Within DFT (r2SCAN), F₁₁HgOs₂ (C2/m) is found to have a calculated direct band gap of 0.88 eV and a bandgap calculated with spin–orbit coupling (SOC) of 0.74 eV.
Br₈KPb₂Pu (P2/m) was studied in r²SCAN+U, where its calculated direct band gap equals 1.97 eV and its bandgap calculated with spin–orbit coupling (SOC) equals 1.74 eV.
C10H12Co2N2O10 (P21/c) was studied in hybrid DFT (HSE06), where its calculated direct band gap equals 3.50 eV.
Within hybrid DFT (HSE06), Cu₂HfK₂S₄ (C2/m) is found to have a calculated direct band gap of 0.96 eV, a bandgap calculated with spin–orbit coupling (SOC) of 0.97 eV and a calculated spin-orbit-corrected direct band-gap energy of 0.97 eV.
CrIn₂Se₆Zr₂ (C2/m) was studied in hybrid DFT (HSE06), where its calculated direct band gap equals 0.70 eV.
Within hybrid DFT (HSE06), Np₂Rb₃S₆Zr (C2/m) is found to have a calculated direct band gap of 0.31 eV.
GaInMg₃O₆ (R3m) was studied in hybrid DFT (HSE06), where its calculated direct band gap equals 3.89 eV and its bandgap calculated with spin–orbit coupling (SOC) equals 3.79 eV.
K2NaInF6 (Fm-3m) was studied in hybrid DFT (HSE06), where its calculated direct band gap equals 7.75 eV and its bandgap calculated with spin–orbit coupling (SOC) equals 7.72 eV.
wurtzite-stannite Ag₂S₄SiZn was studied in hybrid DFT (HSE06), where its calculated direct band gap equals 2.54 eV and its bandgap calculated with spin–orbit coupling (SOC) equals 2.54 eV. Experimentally, Ag2S4SiZn (Pc) has an optical gap of 3.28 eV (at an unstated temperature, by diffuse reflectance spectroscopy). Experimentally, Ag2S4SiZn (monoclinic, Pc) has a band gap of 3.28 eV (direct).
C13H10Cl2N2O (C2/c) was studied in r²SCAN+rVV10, where its calculated direct band gap equals 3.66 eV.
Within hybrid DFT (HSE06), CuO₆Rh₃ (R3) is found to have a calculated direct band gap of 0.80 eV.
C₆H₈Cl₂N₄ (C2/c) was studied in hybrid DFT (HSE06), where its calculated direct band gap equals 4.66 eV and its bandgap calculated with spin–orbit coupling (SOC) equals 4.66 eV.
Within hybrid DFT (HSE06), OsSbSe (P2₁/c) is found to have a calculated direct band gap of 1.93 eV, a bandgap calculated with spin–orbit coupling (SOC) of 1.63 eV and a calculated spin-orbit-corrected direct band-gap energy of 1.83 eV.
Within hybrid DFT (HSE06), AlB₂Li₃O₆ (P1̄) is found to have a calculated direct band gap of 7.12 eV and a bandgap calculated with spin–orbit coupling (SOC) of 6.89 eV.
Within hybrid DFT (HSE06), AgSe₆Tl₃U₂ (C2/m) is found to have a calculated direct band gap of 1.77 eV.
BaInO₄Y (P2₁/c) was studied in hybrid DFT (HSE06), where its calculated direct band gap equals 4.19 eV and its bandgap calculated with spin–orbit coupling (SOC) equals 4.20 eV.